{"compound": "InNiAuMn", "space_group": "P42/mmc", "method": "DFT-LDA", "average DOS within approximately ±0.4 eV of the Fermi level [states/eV per atom]": 0.800, "degree of spin polarisation around EF [%]": -51.42, "max. atomic spin moment ms [Bohr magnetons]": 3.425}
{"compound": "MoTaHfSi6", "space_group": "P2", "method": "MACE-MPA-0 (machine-learned potential)", "lowest zone-center optical phonon frequency (negative if imaginary) [cm-1]": 113.4}
{"compound": "PbGe", "space_group": "F-43m", "method": "PW91", "average volume per atom [A^3/atom]": 34.0}
{"compound": "α-quartz SiO2", "space_group": "P3221", "system": "+2% biaxial strain in the (0001) plane", "expt.": "unstrained SiO2 (P3221): volume = 12.56 Å³/atom (diffraction)", "method": "PBE+D4", "average volume per atom [A^3/atom]": 12.7}
{"compound": "ordered Cd0.125Zn0.875Te", "space_group": "R3m", "system": "biaxial ε∥ = -1%, (0001) plane", "method": "PBE+D4", "directionally averaged hole effective mass (harmonic mean) [m_0]": 0.296}
{"compound": "antiperovskite ZnCNi3", "system": "biaxial ε∥ = +3%, (001) plane", "method": "DFT (PBE)", "average volume per atom [A^3/atom]": 11.1}
{"compound": "L12 NiAu3", "space_group": "Pm-3m", "method": "RPBE", "polycrystalline longitudinal elastic wave velocity vl [km/s]": 3.213, "aggregate shear-wave velocity VS [km/s]": 1.095, "Debye temperature from elastic constants [K]": 144.4}
{"compound": "alpha-PbO", "space_group": "P4/nmm", "method": "rev-vdW-DF2", "directionally averaged hole effective mass (harmonic mean) [m_0]": 3.061}
{"compound": "HfPbBa2O6", "space_group": "P4/mmm", "method": "DFT-LDA", "remark": "doubtful: it includes the strain energy of another functional's geometry", "formation energy from the elements [eV atom⁻¹]": -2.87}
{"compound": "rhombohedral Sb", "space_group": "R-3m", "system": "biaxial ε∥ = -2%, (0001) plane", "method": "DFT-LDA", "energy relative to the unstrained structure [meV/atom]": 7.387, "half-trace of the in-plane stress tensor (compression negative) [GPa]": -1.730}
{"compound": "HgSTe4", "space_group": "Pmmn", "method": "r2SCAN meta-GGA", "average volume per atom [A^3/atom]": 33.1}
{"compound": "CdAgSb", "space_group": "F-43m", "method": "LDA (VWN)", "average DOS within approximately ±0.2 eV of the Fermi level [states/eV per atom]": 0.319, "Fermi-surface average of vF [10⁵ m/s]": 9.240}
{"compound": "hexagonal Gd2O3", "space_group": "P-3m1", "system": "biaxial ε∥ = +2%, (0001) plane", "method": "DFT (PBEsol)", "remark": "doubtful", "directionally averaged hole effective mass (harmonic mean) [m_0]": 0.990}
{"compound": "Al2YLaO6", "space_group": "I-42m", "system": "biaxial ε∥ = +1%, (100) plane", "method": "DFT (PBEsol)", "effective mass of electrons [m_0]": 0.64}
{"compound": "RbC8", "space_group": "P6/mmm", "method": "DFT (PBEsol)", "average DOS within approximately ±0.2 eV of the Fermi level [states/eV per atom]": 0.238, "Voigt–Reuss–Hill shear modulus [GPa]": 70.31, "polycrystalline Young's modulus (Hill) [GPa]": 172.0, "C11 [GPa]": 606.7, "C12 [GPa]": 88.31, "C13 [GPa]": 13.12}
{"compound": "ordered W0.5Mo0.5S2", "system": "two-dimensional (2D) nanosheet, uniaxial strain of +2% in the sheet plane, transverse to the shortest primitive vector", "method": "GFN1-xTB (tight binding)", "effective mass of electrons [m_0]": 0.47}
{"compound": "TiSi2O6", "space_group": "C222", "method": "optB88-vdW", "theoretical Eg^dir [eV]": 4.249}
{"compound": "Pb3ZrTi2O9", "space_group": "Cmmm", "system": "at 8 GPa", "method": "r2SCAN meta-GGA", "longest O bond length in the first coordination shell [Å]": 2.069, "change in cell volume [%]": -4.168}
{"compound": "ordered Ga0.5Al0.5As0.5Sb0.5", "space_group": "P3m1", "system": "biaxial ε∥ = -2%, (0001) plane", "method": "HSE06 hybrid DFT", "theoretical Eg^dir [eV]": 1.283}
{"compound": "GaBO3", "space_group": "R-3c", "system": "lattice fixed to that of InBO3", "method": "DFT (PBE)", "C11 [GPa]": 44.85, "C12 [GPa]": 174.8, "C13 [GPa]": -11.66, "C33 [GPa]": 121.2, "C44 [GPa]": 1.42}
{"compound": "Zn3CuO4", "space_group": "C2/m", "method": "DFT (PBEsol)", "net magnetic moment μ [Bohr magnetons per atom]": 0.00}
{"compound": "HfSi2O6", "space_group": "C222", "system": "biaxial ε∥ = -2.4%, (100) plane", "method": "DFT (PBE)", "remark": "doubtful", "directionally averaged hole effective mass (harmonic mean) [m_0]": 2.382, "energy relative to the unstrained structure [meV/atom]": 9.117}
{"compound": "Ni8PdFe2Mn", "space_group": "P4mm", "method": "DFT (PBE)", "average DOS within approximately ±0.4 eV of the Fermi level [states/eV per atom]": 0.848, "degree of spin polarisation around EF [%]": -40.85, "max. atomic spin moment ms [Bohr magnetons]": 3.247}
{"compound": "Cs2TaVS6", "space_group": "Fm-3m", "method": "PET-OMAD-S (machine-learned potential)", "bulk modulus B [GPa]": 83}
{"compound": "AlBNAs", "space_group": "P-6m2", "method": "PET-MAD-S 1.6+D3(BJ) (machine-learned potential)", "formation energy from the elements [eV atom⁻¹]": -0.34}
{"compound": "ordered Ga0.2Al0.8Sb", "space_group": "R3m", "method": "DFT (PBE)", "average volume per atom [A^3/atom]": 30.2}
{"compound": "Ge9Si", "space_group": "R3m", "system": "+2% uniaxial strain along [11-20]", "method": "HSEsol", "theoretical energy gap [eV]": 0.71}
{"compound": "PbTi2SnS6", "space_group": "P4/mmm", "method": "DFT (PBE)", "theoretical energy gap [eV]": 0.00}
{"compound": "Ti2MnCdO6", "space_group": "R-3", "system": "R-3 atomic arrangement with 100% mixed pairs", "method": "DFT (PBE)", "average volume per atom [A^3/atom]": 11.6}
{"compound": "PtNbS2Se2", "space_group": "C2/m", "method": "rev-vdW-DF2", "formation energy from the elements [eV atom⁻¹]": -0.58}
{"compound": "ordered Hf0.5Zr0.5Se2", "space_group": "C2/m", "method": "rev-vdW-DF2", "average volume per atom [A^3/atom]": 25.5}
{"compound": "tetragonal TiPbO3", "space_group": "P4mm", "system": "biaxial ε∥ = -1.5%, (100) plane", "expt.": "unstrained TiPbO3 (P4mm): density = 7.94 g/cm³; unstrained TiPbO3 (P4mm): a = 3.904, c = 4.157 Å (295 K, experimental ambient value quoted from Joseph et al.)", "method": "DFT (PBEsol)", "length of lattice vector c [Å]": 4.147, "calculated density [g/cm³]": 8.118, "⟨dNN⟩ [Å]": 1.996, "shortest Ti nearest-neighbour distance [Å]": 1.782, "longest Ti bond length in the first coordination shell [Å]": 1.984}